Calculated properties

| Formula | Space group | System | Method | Remark | Result | observed |
|---|---|---|---|---|---|---|
| PtCu2Al3 | Fmm2 | - | optB88-vdW | doubtful: it includes the strain energy of another functional's geometry | E_form -0.3 eV per atom | - |
| cobalt(II) carbonate | R3̄c | - | LDA | not the ground state | total magnetic moment per atom 0.6 μB per atom | - |
| MoSe2 | - | sheet | HSE06@PBE | - | electron affinity 3.3 eV | - |
| PtNiSi₂ | Pmc2₁ | - | PBEsol | - | DOS within ~0.2 eV of EF 0.239 states/eV per atom | - |
| europous carbonate | R3m | at 12 GPa | PBE | - | volume change -16.73 % | - |
| Cs₄Pb₃GeBr₁₂ | Im3̄m | - | MACE-MPA-0 (machine-learned potential) | without LO-TO splitting | highest phonon wavenumber at q = 0 (without LO–TO splitting) 182 1/cm | - |
| Ti₄CoIr₃Sb₄ | P4̄3m | - | LDA | - | E_form -0.8 eV per atom | - |
| Al5GaN6 | P31m | - | PBEsol | - | bulk modulus K 200 GPa | - |
| dipotassium sodium aluminum hexafluoride | Fm3̄m | -0.75% biaxial strain in the (111) plane | PBE | - | electron effective mass 0.54 m₀ | - |
| Ca₂HfGeO₆ | P4/mmm | - | PW91 | - | computed VBM–CBM gap 2.5 eV | - |
| AlInO₃ | P6₃/mmc | - | LDA | without LO-TO splitting | highest phonon wavenumber at q = 0 (without LO–TO splitting) 780 1/cm | - |
| YScIn₂N₄ | Pm | +1.5% biaxial strain in the (001) plane | r2SCAN | - | atomic volume 13 Å³ per atom | - |
| Ba₂ZrTiO₆ | P4/mmm | - | GLLB-SC | - | computed minimum direct energy gap 3.868 eV | - |
| CdSiN₂ | R3m | at 16 GPa | PBE | without LO-TO splitting | highest phonon wavenumber at q = 0 (without LO–TO splitting) 1129 1/cm | - |
| TaMo₃S₈ | P6̄m2 | - | optB88-vdW | - | E_form -1.1 eV per atom | - |
| nickel disilicide | Fm3̄m | - | PBEsol | - | atomic volume 13 Å³ per atom | volume = 13.17 Å³/atom (diffraction) |
| YGaAl₄N₆ | Cm | - | PBEsol | - | density 4.148 g/cm³; ⟨dNN⟩ 1.919 Å; a-axis length 11.77 Å; unit cell dimension b 3.225 Å; c lattice constant 7.607 Å; β (conventional cell) 103.5 ° | - |
| beta-mercuric sulfide | F4̄3m | - | PBEsol | - | polycrystalline longitudinal elastic wave velocity vl 3.273 km s⁻¹; transverse wave speed cT in a polycrystalline solid 1.438 km s⁻¹; elastic Debye temperature θD 164.2 K | HgS (cinnabar, P3121): longitudinal speed of sound = 2.4 km/s, transverse speed of sound = 1.27 km/s; HgS (phase not stated): Debye temperature = 152 K (calorimetric, extrapolated to 0 K) |
| Ag₂HgSiTe₄ | I4̄2m | - | PBEsol | - | Voigt–Reuss–Hill shear modulus 14.56 GPa; Young's modulus (Voigt–Reuss–Hill average) 39.71 GPa; c11 60.83 GPa; c12 41.14 GPa; c13 43.18 GPa; c33 58.83 GPa | - |
| Pt₂CdCoO₄ | P2/m | - | LDA | doubtful: the average over energy may be far from the value at the Fermi level itself, and can even change the other way | DOS within ~0.2 eV of EF 0.584 states/eV per atom | - |
| chalcopyrite copper indium selenide | - | +0.75% biaxial strain in the (001) plane | SevenNet-0 (machine-learned potential) | - | atomic volume 26 Å³ per atom | unstrained CuInSe2 (I-42d): volume = 24.29 Å³/atom (diffraction) |
| Tm₂CoNi₂ | Cmce | - | PBE | - | a-axis length 5.014 Å; unit cell dimension b 9.149 Å; c lattice constant 7.336 Å | - |
| In₂Pb | Fd3̄m | - | PET-OMat-S (machine-learned potential) | - | E_form 0.1 eV per atom | - |
| fluorite iridium dioxide | - | - | SevenNet-0 (machine-learned potential) | doubtful: the cell is unstable against strain in DFT | bulk modulus K 308 GPa | - |
| cubic diamond (carbon) | - | - | LDA | - | atomic volume 6 Å³ per atom | volume = 5.67 Å³/atom (303 K, diffraction) |
| SbCoS3 | P4mm | at 7.5 GPa | PBEsol | - | computed VBM–CBM gap 0.0 eV | - |
| cubic monostrontium ruthenate | Pm3̄m | - | r2SCAN | doubtful | total magnetic moment per atom 0.4 μB per atom | SrRuO3 (orthorhombic): saturation moment per atom = 0.28 μB (low temperature) |
| Nb₂Mo₄Co₇ | R3m | - | PBE | doubtful: it includes the strain energy of another functional's geometry | E_form -0.1 eV per atom | - |
| BaAg₂ZrTe₄ | Cmm2 | at 1 GPa | PBE | - | lowest zone-centre optic mode frequency (negative when imaginary) 30.19 1/cm | - |
| Cu2O | Pn-3m | - | LDA | - | electron effective mass 0.96 m₀ | electron mass = 0.99 m_e (cuprite, polaron mass, uncorrected) |
| Co2NiPAs2 | Cmc21 | - | PBE | - | largest local magnetic moment (spin contribution) 0.000 μ_B | - |
| AgLiO | P6₃/mmc | on the lattice of NaLiO | PBE | - | ⟨dNN⟩ 2.139 Å; mean distance d_avg of the 12 nearest atoms from the Ag site 2.566 Å | - |